Task: estimate the BEEF-vdW, with its ensemble's spread result for C15 GdFe2 (space group Fd-3m).
Answer: enthalpy of formation -0.07 eV per atom
Experimentally, it has a formation enthalpy of -35 kJ/mol (at 298 K, by solution calorimetry).

Q: What does BEEF-vdW give for ε-iron monosilicide (space group #198)?
A: The enthalpy of formation is -0.44 eV per atom.
In the lab, it shows a formation enthalpy of -80.4 kJ/mol (298 K).

Q: What does HSE06 hybrid DFT give for rhombohedral perovskite cesium triiodogermanate?
A: The enthalpy of formation is -0.91 eV per atom.

Task: estimate the PET-OMat (a learned potential that was trained on PBE), at its own relaxed structure and not DFT's result for LB4 (space group #110).
Answer: enthalpy of formation -2.43 eV per atom
In experiments on Li2B4O7 (I41cd), the formation enthalpy is -804 kcal/mol (298 K).

Q: What does r²SCAN+U+rVV10 give for CdCl2-type nickelous iodide (space group #166)?
A: The enthalpy of formation is -0.28 eV per atom.
Experiment gives it a formation enthalpy of -22.4 kcal/mol (298 K).

Task: estimate the vdW-DF2 result for zinc-blende cadmium monosulfide (space group #216).
Answer: enthalpy of formation -0.71 eV per atom
When CdS (F-43m) is measured, the formation enthalpy is -148 kJ/mol (give or take 0.022, at 298 K, by oxide melt solution calorimetry).

Q: What does r²SCAN-L give for antiperovskite tetrairon mononitride?
A: The enthalpy of formation is -0.05 eV per atom.
In the lab, it shows a formation enthalpy of -2.6 kcal/mol (γ' face-centred cubic).

Task: estimate the r²SCAN0 result for hexagonal phosphoric anhydride.
Answer: enthalpy of formation -2.13 eV per atom
As measured, it has a formation enthalpy of -713.2 kcal/mol (hexagonal (H form), 298 K).

Task: estimate the LAK result for Pb3O4 (space group P42/mbc).
Answer: enthalpy of formation -1.21 eV per atom
In experiments on Pb3O4 (P42/mbc), the formation enthalpy is -171.7 kcal/mol (red lead, 298 K).

Task: estimate the r2SCAN meta-GGA result for Ba2YCu3O7 (space group Pmmm).
Answer: enthalpy of formation -2.06 eV per atom
As measured, it has a formation enthalpy of -2660 kJ/mol (solution calorimetry).

Q: What does revPBE+D3 give for OsO4 (space group C2/c)?
A: The enthalpy of formation is -0.96 eV per atom.
In the lab, it shows a formation enthalpy of -394.1 kJ/mol, or -0.8169 eV/atom.

Task: estimate the DFT-LDA result for CsLu7Se11 (space group Cmce).
Answer: enthalpy of formation -1.81 eV per atom

Q: What does B3LYP give for Ba₆Al₄(B₆O₁₃)(B₆O₁₄)(BO₃)₂ (space group #2)?
A: The enthalpy of formation is -3.03 eV per atom.

Q: What does rVV10 give for rock-salt BaO (space group Fm-3m)?
A: The enthalpy of formation is -2.77 eV per atom.
In the lab, it shows a formation enthalpy of -548.1 kJ/mol, or -2.84 eV/atom (cubic, 298 K).

Task: estimate the revPBE+D3 result for tetragonal iron hemiboride (space group #140).
Answer: enthalpy of formation -0.37 eV per atom
In the lab, it shows a formation enthalpy of -71 kJ/mol.

Task: estimate the DFT (PBEsol) result for demicheleite-(Cl) (BiSCl) (space group Pnma).
Answer: enthalpy of formation -0.69 eV per atom
Experimentally, it has a formation enthalpy of -207.5 kJ/mol (powder, 298 K, decomposition pressure measurements).

Q: What does DFT (PBEsol) give for Cs₃Cu₂I₅ (space group #62)?
A: The enthalpy of formation is -1.00 eV per atom.

Task: estimate the HSE06 hybrid DFT result for rock-salt tantalum(IV) carbide (space group #225).
Answer: enthalpy of formation -0.71 eV per atom
Measurements on it find a formation enthalpy of -140 kJ/mol (fcc metal sublattice, 298 K).

Q: What does r²SCAN+U give for NiNb2O6 (space group Pbcn)?
A: The enthalpy of formation is -2.65 eV per atom.

Task: estimate the r2SCAN meta-GGA result for rock-salt magnesium monosulfide.
Answer: enthalpy of formation -1.69 eV per atom
As measured, it has a formation enthalpy of -346 kJ/mol, or -1.793 eV/atom (298.15 K).

Task: estimate the vdW-DF3-opt2 result for monoclinic TaNi₃.
Answer: enthalpy of formation -0.39 eV per atom

Task: estimate the r²SCAN+D4 result for CaC2-type gadolinium dicarbide.
Answer: enthalpy of formation -0.32 eV per atom
When it is measured, the formation enthalpy is -101.2 kJ/mol (298 K, solid-state galvanic cell).

Q: What does r2SCAN meta-GGA give for BaV₂O₆·H₂O (space group #19)?
A: The enthalpy of formation is -2.36 eV per atom.

Task: estimate the r²SCAN+rVV10 result for D022 tantalum trialuminide (space group #139).
Answer: enthalpy of formation -0.36 eV per atom
In experiments on TaAl3 (I4/mmm), the formation enthalpy is -26.1 kcal/mol (298 K).